First-principles data

MACE-MPA-0 (machine-learned potential) gives Ti2Ni2GeSi in P2_1/m, #11 a volume per atom of 13.7 Å³ per atom.

vdW-DF-C09 predicts that CaAg in Cmcm, #63 has a volume per atom of 25.6 Å³ per atom. Experimentally, CaAg (Cmcm) has a volume of 27.22 Å³/atom (diffraction).

PBEsol predicts that a slab model of the (110) surface of nickel monoaluminide (~10 Å thick, outermost Al replaced by In) has a density of electronic states g(E) within roughly 0.2 eV on either side of the Fermi level of 0.510 states/eV per atom.

r2SCAN gives a neutral vacancy on the Al sublattice in GaAlP2 in R3m, #160 (28-atom supercell) an average outward breathing displacement of the defect's nearest neighbours of 0.023 Å and a max. displacement of host atoms of 0.538 Å.

optB88-vdW gives an ultrathin sheet of TiHf2S6 an ionisation energy of 6.56 eV.

PBE predicts that tin antimonide in I-4m2, #119 has a unit-cell parameter a of 6.052 Å, a c of 3.183 Å, a density ρ of 6.850 g/cc, an average nearest-neighbor distance of 3.129 Å and a shortest nearest-neighbor distance of 3.129 Å. Measurements on SnSb (phase not stated) find a density of 6.94 g/cm³.

LDA predicts that the (010) facet of Hf3Zr2N5 in Immm, #71 (film thickness 9.0 Å) has an electron work function of 2.18 eV.

r²SCAN+SOC predicts that the (100) surface of monoclinic AlNbO4 in C2/m (17.5 Å film) has a CBM depth below vacuum of 4.33 eV.

PBEsol predicts that CoCuAl2 in Pmn2_1, #31 has an E_form of -0.33 eV/atom.

GLLB-SC gives 4H-silicon carbide a calculated electronic band gap of 3.64 eV. In the lab, it shows a band gap of 3.26 eV (4H, below 5 K).

SevenNet-l3i5 (machine-learned potential) predicts that a neutral Sb-on-Al antisite (next to 1 As and 3 Sb) in Al2AsSb in P3m1 (36-atom cell, from the pure elements) has an energy of formation of 1.41 eV.

GLLB-SC gives GeSn3Si2N8 in Pm (remark: doubtful) an orientationally averaged effective hole mass (harmonic average) of 3.192 mₑ.

PBEsol predicts that neutral antisite Pd on the W sublattice in TiWPd2Si4 in P4/mmm, #123 (32-atom supercell) has a density of electronic states g(E) within roughly 0.4 eV on either side of the Fermi level of 0.491 states/eV per atom.

HSE06@PBE predicts that a substitutional Ga impurity at the Al site (site 2 of 4) in InAl2N3 in P3m1, #156 (1/12 substitution) has a calculated largest energy gap near the Fermi level of 1.717 eV and a calculated energy gap between occupied and unoccupied states of 1.717 eV.

PBE predicts that the (101) surface of RhPb2 in I4/mcm (11.2 Å film) has an average nearest-neighbor distance of 2.824 Å, a z_max − z_min of the slab's atomic positions of 9.563 Å and a shortest nearest-neighbor distance of 2.709 Å.

PBE0@PBE gives the (100) facet of GaAlN2 in P-4m2, #115 (film thickness 14.1 Å) a calculated electronic band gap of 4.14 eV.

LDA predicts that tin disulfide in I-42d, #122 has a volume per atom of 25.0 Å³ per atom.

r²SCAN+rVV10 predicts that a neutral Ge vacancy in Zr2V2GeSi in P4mm (24-atom cell) has a density of electronic states g(E) within roughly 0.4 eV on either side of the Fermi level of 0.659 states/eV per atom.

LDA gives a substitutional O impurity at the N site (site 4 of 4) in Ti5Nb2C3N4 in R3m, #160 (O doping level: 8.33%) a density of electronic states g(E) within roughly 0.4 eV on either side of the Fermi level of 0.349 states/eV per atom.

PBEsol gives SnGe5 in Imm2, #44 (biaxial ε_∥ = +1.6% in (100) ∥ {110}_cubic) a density of electronic states g(E) within roughly 0.4 eV on either side of the Fermi level of 0.073 states/eV per atom.

PBE predicts that the (10-11) facet of germanium triphosphide in R-3m, #166 (film thickness 5.1 Å) (remark: doubtful: it includes the strain energy of another functional's geometry) has an E_surf of 0.39 J/m^2.

PBEsol predicts that MnNi3Ti2O8 in R-3m, #166 has a calculated electronic band gap of 0.00 eV.

r2SCAN predicts that alpha-cristobalite silica in P4_12_12, #92 (remark: doubtful: it includes the strain energy of another functional's geometry) has an E_form of -3.05 eV/atom. Measurements on SiO2 (P41212) find a formation enthalpy of -908.3 kJ/mol (298 K).

r2SCAN predicts that Hf3SnO8 in Immm has a unit-cell parameter a of 6.413 Å, a length of lattice vector b of 6.784 Å and a c of 6.819 Å.